Calculated properties

## RaGaReN4 (I-4), temperature: 300
self-consistent phonons (a learned potential corrected by r2SCAN, on DFT's structure as the potential relaxed it when warm) results
lowest static phonon frequency in the supercell at room temperature (SCPH, r2SCAN-corrected potential): 12 cm-1
static-limit frequency of the lowest-lying mode that doubles the unit cell, from SCPH at room temperature with a machine-learned potential corrected to the r2SCAN level: 17 cm-1
static-limit frequency of the softest q = 0 optical phonon at room temperature from SCPH with a machine-learned force field corrected to r²SCAN: 67 cm-1
static frequency of the softest zone-centre optic mode, when that mode is polar, from SCPH at room temperature using an r²SCAN-corrected interatomic potential: 67 cm-1
SCPH anharmonicity parameter σ at room temperature with quantum nuclear motion, using an interatomic potential corrected to the r2SCAN level: 0.21
mean atomic volume at room temperature by SCPH with an r²SCAN-corrected machine-learned force field: 19.09 Å3/atom

## Y2HgO2 (I4/mmm)
r2SCAN meta-GGA results
width of the transparency window above the lowest plasmon: 0.00 eV
hyperbolic window width ΔE: 0.38 eV
C* (CIE L*C*h): 10
CIE L*: 67
a* value: -1
CIE 1976 colour parameter b*: 10

## LiCo2P2 (I4/mmm)
DFT (PBEsol) results
formation enthalpy: -0.73 eV per atom

## Li2Th(CN2)3 (R-3c)
r2SCAN meta-GGA results
formation enthalpy: -0.74 eV per atom

## defect chalcopyrite CdIn2Te4
r2SCAN meta-GGA results
atomic volume: 36.4 Å3/atom
measured: volume = 34.10 Å³/atom (diffraction)

## InSiHS (P-3m1)
r2SCAN+rVV10 results
mass per unit volume: 3.43 g/cm^3
decomposition energy ΔEd (compound minus competing phases): 33 meV atom⁻¹
atomization energy per atom: 3.54 eV per atom

## HoPd2Ge2 (I4/mmm)
PBEsol, Reuss's bound at 300 K results
bulk modulus in the Reuss approximation at room temperature calculated with the PBEsol functional: 118.1 GPa

## HgInTe2Br (Pmn21)
HSE06 with spin-orbit coupling results
CBM Rashba splitting coefficient calculated with HSE06: 0.76 eV Å
uniaxial spin fraction at the CB edge (HSE06): 83 %
HSE06-calculated overall uniaxial share of spin polarisation at the conduction band edge: 83 %
valley splitting at the valence band maximum (HSE06): 0.000 meV
Eg^dir − Eg (HSE06+SOC): 0.01 eV